Simulation summary

Compound; Space group; System; Method; Remark; Result; measured
triclinic Se₅S₃; P1, triclinic; -; LDA; doubtful: it relaxed to a cell whose proportions differ from the given one's by over 8%; electron effective mass m* 0.70 m_e; -
tetragonal Ag₅Cu₃; P4/mmm, tetragonal; -0.75% strain applied along the [110] axis; r2SCAN+D4; -; V/N 14.9 Å³/atom; -
tetragonal Pt₂Pd₃; I4/mmm, tetragonal; -; SevenNet-l3i5 (machine-learned potential); -; compression modulus 193 GPa; -
rhombohedral Pb₃SnSe₃Te; R3m, rhombohedral; biaxially strained by -1% in the (0001) plane; PET-OMat-S (machine-learned potential); -; "E_strained − E_unstrained 1.008 meV per atom; mean in-plane stress (negative in compression) -0.529 GPa"; -
TiSi4C5; R3m; -; PET-OMat-S+D3(BJ) (machine-learned potential); -; E_f -0.21 eV per atom; -
tetragonal In₂SnS; I4̄2d, tetragonal; -; PET-OMAD-S (machine-learned potential); -; "isotropic shear modulus μ (Hill approximation) 14.22 GPa; Hill-averaged Young's modulus 38.39 GPa; elastic constant C11 52.80 GPa; elastic constant C12 37.94 GPa; elastic constant C13 36.26 GPa; elastic constant C33 55.58 GPa"; -
NbNi; P21/m; -; LDA; -; E_f -0.19 eV per atom; Nb6.5Ni6.5 (alloy, R-3m): formation enthalpy = -293.8 kJ/mol (calorimetry)
NbZrCN; R3m; -; r2SCAN; -; lowest zone-centre optic mode frequency (negative when imaginary) 149.1 cm-1; -
rhombohedral PbHgZn₂S₄; R3m, rhombohedral; in the CdHgZn₂S₄ lattice; MACE-MPA-0 (machine-learned potential); without LO-TO splitting; ω_max(Γ) 350 cm-1; -
CaGeN; P4/nmm; +1% uniaxial strain along [001]; SCAN; -; calculated electronic band gap 0.00 eV; -
tetragonal V₂Co₃; I4/mmm, tetragonal; -; PBEsol; without LO-TO splitting; ω_max(Γ) 304 cm-1; -
tetragonal Ga₂SeI₄; I4/mmm, tetragonal; -; r2SCAN; -; E_f -0.24 eV per atom; -